Simulation summary

1. SnSSe (P2/m), +2% uniaxial strain along [001]: B3LYP computed Eg 1.7 eV; vs experiment: SnSSe (alloy, P-3m1): band gap 1.59 eV (nanostructure, diffuse reflectance)
2. beta-HgS (F-43m), on the lattice of CdS: PET-OMat-S (machine-learned potential) (remark: without LO-TO splitting) ω_max(Γ) 169 cm-1; vs experiment: HgS (F-43m): highest zone-centre phonon 177 cm⁻¹ (film, optical spectra)
3. VTiCN (#123): DFT (PBEsol) θD from elastic constants 970.9 K
4. W2SSe3 (#156): GFN1-xTB (tight binding) volume per atom 18 Å^3/atom
5. Si7C6Ge (#44), +1.6% uniaxial strain along [001], other dimensions held: DFT-LDA DOS near EF (about ±0.4 eV) 0.074 states/eV per atom
6. SnCuAg2 (#156), at 2.5 GPa: DFT (PBE) DOS near EF (about ±0.2 eV) 0.317 states/eV per atom
7. ThRu2Ge2 (I4/mmm), +0.8% uniaxial strain along [110]: r2SCAN meta-GGA mean transverse normal strain -0.205 %
8. Cd3SSe2 (#8), -0.5% uniaxial strain along [001]: DFT (PBEsol) mh* (harmonic average over directions) 0.233 m₀, E_strain 0.157 meV atom⁻¹, uniaxial stress (+ tensile, − compressive) -0.294 GPa